First-principles data

InZr2Mg (P4/mmm) by PET-OMAD-S (machine-learned potential) → elastic modulus C44 72.76 GPa, ν_H 0.316, longitudinal acoustic velocity (polycrystalline average) 4.495 km/s, transverse sound velocity v_t of the polycrystalline aggregate 2.332 km/s, Debye temperature from elastic constants 281.6 K
ordered KZn0.5Cd0.5F3 (P4/mmm), (1+1) SL by PBEsol+D3(BJ) (remark: doubtful: it includes the strain energy of another functional's geometry) → E_f -2.48 eV/atom
In2Ni (I4/mcm) by r²SCAN → crystal density 8.566 g/cm³, ⟨d_NN⟩ 2.703 Å, lattice parameter along the a axis 6.317 Å, lattice parameter c 5.603 Å, avg. distance from Ni to its 10 NNs 2.723 Å
Ga4AsPSb2 (C2/m), 1 + 1 superlattice by LDA → mean density of states in a window of roughly ±0.4 eV centred on E_F 0.437 states/eV per atom
Fe7Hf2 (C2/m) by PET-OMat-S (machine-learned potential) → K_0 147 GPa
CoMnW4Ti2 (P-4m2), (1+1) SL by PBEsol → E_f -0.09 eV/atom
tetragonal barium dioxide (I4/mmm) by HSE06 (remark: doubtful: two programs disagree under PBEsol) → average volume per atom 16.5 Å³/atom [expt.: volume = 16.52 Å³/atom (diffraction)]
A15 PtMo3 by LDA → mean density of states in a window of roughly ±0.4 eV centred on E_F 0.993 states/eV per atom
Cu2CrSbTe4 (R-3m), 1 + 1 superlattice by PBEsol+DMFT → largest local d moment surviving at long times in the paramagnet 3.549 Bohr magnetons, maximum equal-time d-shell moment 3.727 Bohr magnetons
SrFeO2 (Cmcm) by PBEsol (remark: doubtful) → average volume per atom 13.9 Å³/atom [expt.: SrFeO2 (P4/mmm): volume = 13.84 Å³/atom (diffraction)]
Hf2C (P-3m1) by PBEsol → E_f -0.67 eV/atom
Cu2AgI2Br2 (Cmm2), (1+1) SL by vdW-DF3-opt2 (remark: doubtful: the average over energy may be far from the value at the Fermi level itself, and can even change the other way) → mean density of states in a window of roughly ±0.4 eV centred on E_F 0.794 states/eV per atom
AuCuNi6 (P2/c), (2+2) SL by EAM (force field) → shear modulus (VRH average) 63.92 GPa, modulus of elasticity (Hill average) 168.9 GPa, ν_H 0.321, longitudinal acoustic velocity (polycrystalline average) 4.723 km/s, transverse sound velocity v_t of the polycrystalline aggregate 2.425 km/s, Debye temperature from elastic constants 356.2 K
ordered Cd0.5Hg0.5Ru2P (Amm2), (1+1) SL by r²SCAN → mean density of states in a window of roughly ±0.4 eV centred on E_F 0.636 states/eV per atom
fluorite-type copper dialuminide (Fm-3m) by PBEsol → E_f -0.18 eV/atom [expt.: CuAl2 (θ, I4/mcm): formation enthalpy = -40.2 kJ/mol]
AlCo2Si2 (P-3m1) by AM05 → mean density of states in a window of roughly ±0.4 eV centred on E_F 0.331 states/eV per atom
Al2AgCuO4 (R-3m), (2+2) SL by optB86b-vdW → theoretical energy gap 1.03 eV
RhNiY2 (Pmmn), (2+2) SL by SevenNet-0 (machine-learned potential) → shear modulus (VRH average) 21.56 GPa, modulus of elasticity (Hill average) 59.86 GPa, ν_H 0.388, longitudinal acoustic velocity (polycrystalline average) 4.311 km/s, transverse sound velocity v_t of the polycrystalline aggregate 1.844 km/s, Debye temperature from elastic constants 220.7 K
ordered NdIn0.5Al0.5 (P4/mmm) by LDA → magnetization M 1.77 μB/atom
Zr2CN (P4/mmm), 1 + 1 superlattice by MS2 → average volume per atom 12.4 Å³/atom
Sn2CaS3 (P-3m1) by PBEsol → CBM effective mass 0.19 m₀
americium(III) oxybromide (P4/nmm) by TM → magnetization M 2.00 μB/atom
BiNbTi (P4/nmm) by SevenNet-0 (machine-learned potential) → E_f 0.00 eV/atom
ordered Hf0.5Ti0.5V2MoN2 (Pmn21), (2+2) SL by r²SCAN → average volume per atom 11.6 Å³/atom